## orthorhombic Zr<sub>2</sub>MnB<sub>10</sub> (Pbam, orthorhombic)
DFT (PBE) results
lattice constant a: 5.417 Å
lattice constant b: 11.42 Å
lattice constant c: 4.115 Å

## MoSSe (P-6m2), at 1 GPa
PBE+D3(BJ) results
lattice constant a: 3.199 Å
lattice constant c: 12.24 Å
density: 6.338 g/cm³
mean distance to the nearest neighbour: 2.460 Å
shortest distance from S to its first shell of neighbours: 2.410 Å
longest distance from S to its first shell of neighbours: 2.410 Å

## orthorhombic MgY<sub>2</sub>NiAg (Cmmm, orthorhombic)
DFT (PBEsol) results
lattice constant a: 10.68 Å
lattice constant b: 11.14 Å
lattice constant c: 3.609 Å
density: 5.703 g/cm³
mean distance to the nearest neighbour: 2.784 Å
shortest distance from Ni to its first shell of neighbours: 2.561 Å

## monoclinic ordered Ta<sub>2.5</sub>Nb<sub>0.5</sub>VC<sub>4</sub> (P2/m, monoclinic), under uniaxial strain of +1.5% in the [100] direction
r2SCAN meta-GGA results
lattice constant a: 6.318 Å
lattice constant b: 3.110 Å
lattice constant c: 8.780 Å
density: 11.51 g/cm³
mean distance to the nearest neighbour: 2.184 Å
shortest distance from Nb to its first shell of neighbours: 2.204 Å

## MnSiO4 (Cmmm), -0.5% biaxial strain in the (001) plane
DFT (PBE) results
lattice constant a: 6.132 Å
lattice constant b: 6.154 Å
lattice constant c: 2.764 Å
density: 4.681 g/cm³
mean distance to the nearest neighbour: 1.812 Å
shortest distance from Mn to its first shell of neighbours: 1.871 Å

## L12 Fe<sub>3</sub>Pt
DFT (PBEsol) results
lattice constant a: 3.673 Å
density: 12.15 g/cm³
mean distance to the nearest neighbour: 2.597 Å
measured: a = 3.87 Å (diffraction)

## orthorhombic Nb<sub>3</sub>N<sub>5</sub> (Cmcm, orthorhombic)
DFT (PBE) results
lattice constant a: 3.887 Å
lattice constant b: 10.32 Å
lattice constant c: 10.34 Å
density: 5.584 g/cm³
mean distance to the nearest neighbour: 1.992 Å
shortest distance from N to its first shell of neighbours: 1.940 Å

## orthorhombic ordered W<sub>0.75</sub>Mo<sub>0.25</sub>O<sub>3</sub> (Amm2, orthorhombic), under uniaxial strain of +1.2% in the [010] direction
r2SCAN meta-GGA results
lattice constant a: 5.280 Å
lattice constant b: 10.75 Å
lattice constant c: 7.940 Å
density: 6.188 g/cm³
mean distance to the nearest neighbour: 1.823 Å
shortest distance from O to its first shell of neighbours: 1.722 Å

## rhombohedral Sc<sub>4</sub>Al<sub>3</sub>N<sub>7</sub> (R-3m, rhombohedral), -3% isotropic strain within the (0001) plane
r2SCAN meta-GGA results
lattice constant a: 2.970 Å
lattice constant c: 52.70 Å
density: 4.439 g/cm³
mean distance to the nearest neighbour: 2.099 Å
shortest distance from Al to its first shell of neighbours: 2.053 Å
longest distance from Al to its first shell of neighbours: 2.055 Å

## orthorhombic ordered Mg<sub>0.5</sub>Zn<sub>0.5</sub>Se<sub>0.5</sub>Te<sub>0.5</sub> (Pmm2, orthorhombic), +1% isotropic strain within the (001) plane
DFT (PBEsol) results
lattice constant a: 4.252 Å
lattice constant b: 4.319 Å
lattice constant c: 5.973 Å
density: 4.485 g/cm³
mean distance to the nearest neighbour: 2.553 Å
shortest distance from Se to its first shell of neighbours: 2.506 Å

## rhombohedral SnSb<sub>2</sub>Te<sub>4</sub> (R-3m, rhombohedral)
rev-vdW-DF2 results
lattice constant a: 4.367 Å
lattice constant c: 41.50 Å
density: 6.343 g/cm³
mean distance to the nearest neighbour: 3.084 Å
measured: a = 4.296, c = 41.542 Å (powder X-ray diffraction at room temperature), density = 6.493 g/cm³ (trigonal, calculated from lattice parameters)

## cubic CaF<sub>2</sub>
DFT-LDA results
lattice constant a: 5.326 Å
density: 3.433 g/cm³
mean distance to the nearest neighbour: 2.306 Å
shortest distance from Ca to its first shell of neighbours: 2.306 Å
longest distance from Ca to its first shell of neighbours: 2.306 Å
measured: a = 5.453 Å (single crystal), density = 3.181 g/cm³ (fluorite, 293 K, X-ray density)

## orthorhombic ordered W<sub>0.5</sub>Mo<sub>0.5</sub> (Cmme, orthorhombic), -0.75% isotropic strain within the (001) plane
DFT (PBEsol) results
lattice constant a: 3.114 Å
lattice constant b: 4.410 Å
lattice constant c: 8.950 Å
density: 15.12 g/cm³
mean distance to the nearest neighbour: 2.699 Å
shortest distance from W to its first shell of neighbours: 2.699 Å

## tetragonal LaMn<sub>2</sub>Ge<sub>2</sub> (I4/mmm, tetragonal)
DFT (PBE) results
lattice constant a: 4.054 Å
lattice constant c: 11.14 Å
density: 7.149 g/cm³
mean distance to the nearest neighbour: 2.598 Å
measured: a = 4.19, c = 10.95 Å (single crystal, X-ray diffraction)

## orthorhombic TiSiO<sub>4</sub> (Pmma, orthorhombic), +2.25% isotropic strain within the (001) plane
DFT (PBE) results
lattice constant a: 5.606 Å
lattice constant b: 5.802 Å
lattice constant c: 7.753 Å
density: 1.843 g/cm³
mean distance to the nearest neighbour: 1.693 Å
shortest distance from Si to its first shell of neighbours: 1.637 Å

## Al3NPAs (P3m1), +1% biaxial strain in the (0001) plane
DFT (PBEsol) results
lattice constant a: 3.697 Å
lattice constant c: 9.062 Å
density: 3.109 g/cm³
mean distance to the nearest neighbour: 2.160 Å
shortest distance from As to its first shell of neighbours: 2.370 Å
longest distance from As to its first shell of neighbours: 2.436 Å